PBEsol predicts that SrAs (Immm, #71) has an atomic volume of 31.7 Å³/atom. PBEsol gives Gd2S3-type Y2O3 (Pnma) an atomic volume of 12.5 Å³/atom. Experiment gives Y2O3 (Ia-3) a volume of 14.87 Å³/atom (diffraction). SG4 predicts that TiV2N (P4/nmm, #129) has an atomic volume of 11.4 Å³/atom. PET-MAD-S 1.6 (machine-learned potential) gives ordered In0.5Al0.5Se (P-1, #2) an atomic volume of 28.0 Å³/atom. PBEsol predicts that TbTl3 (Pm-3m, #221) (remark: not the ground state) has an atomic volume of 25.7 Å³/atom. As measured, TbTl3 (Pm-3m) has a volume of 25.66 Å³/atom (diffraction). PBEsol predicts that BaCoF6 (R-3m, #166) (remark: doubtful) has an atomic volume of 13.3 Å³/atom. r2SCAN gives Gd2CCl (R-3m) an atomic volume of 20.2 Å³/atom. PET-OMat-S+D3(BJ) (machine-learned potential) gives SrCa2Te3 (Immm) an atomic volume of 32.9 Å³/atom. PBEsol gives rock-salt InAs (Fm-3m) an atomic volume of 22.6 Å³/atom. As measured, InAs (F-43m) has a volume of 27.79 Å³/atom (diffraction). HSE06 predicts that HgAl4Sb4Te (Cm, #8) has an atomic volume of 30.4 Å³/atom. HSE06 gives Ba3BiAsS8 (P3m1) an atomic volume of 28.6 Å³/atom. PBEsol predicts that scheelite lutetium lithium fluoride has an atomic volume of 11.4 Å³/atom.